[PET-MAD-S 1.6 (machine-learned potential)] HfCaSe3 (Amm2): atomic volume = 28 Å³/atom
[GGA-PBEsol] MnFeCoNi (R3m), +1.5% biaxial strain in the (0001) plane: atomic volume = 11 Å³/atom
[PET-OMAD-S (machine-learned potential)] Zn4Pd3CuBa2 (C222), uniaxial strain ∥ [100]: +2%: atomic volume = 20 Å³/atom
[rSCAN] AgPd2Mg (Fm-3m): atomic volume = 16 Å³/atom
[r²SCAN+D3(BJ)] ordered Ta0.5Nb0.5S2 (P-3m1), (0001) in-plane biaxial strain of +2%: atomic volume = 20 Å³/atom
[rVV10] ZrTi2Se2Te4 (P3m1): atomic volume = 28 Å³/atom
[r²SCAN] Ga2Y2Ge2N (I4/mmm): atomic volume = 19 Å³/atom
[PET-OMat-S (machine-learned potential)] Ga2Cu3Ni3 (Pmmm), (010) in-plane biaxial strain of -3%: atomic volume = 12 Å³/atom
[BEEF-vdW] Ag2CO3 (P21/m): atomic volume = 14 Å³/atom [observed: volume = 12.57 Å³/atom (diffraction)]
[LDA] FeSc2Mg (P4/mmm): atomic volume = 18 Å³/atom
[PET-OMat-S (machine-learned potential)] Au4Pt2Ca (I4/mmm), uniaxial strain ∥ [110]: -2.4%: atomic volume = 19 Å³/atom
[HSE] Al4C2SSe (I-4): atomic volume = 16 Å³/atom
[SevenNet-0 (machine-learned potential)] BaPbUCoO6 (I-4m2): atomic volume = 15 Å³/atom
[PET-OMAD-S (machine-learned potential)] W5P4 (I4/m): atomic volume = 15 Å³/atom
[MACE-MPA-0 (machine-learned potential)] BaMn2NP (Cmcm) (remark: not the ground state): atomic volume = 16 Å³/atom
[r²SCAN] WNb6 (C2/m): atomic volume = 18 Å³/atom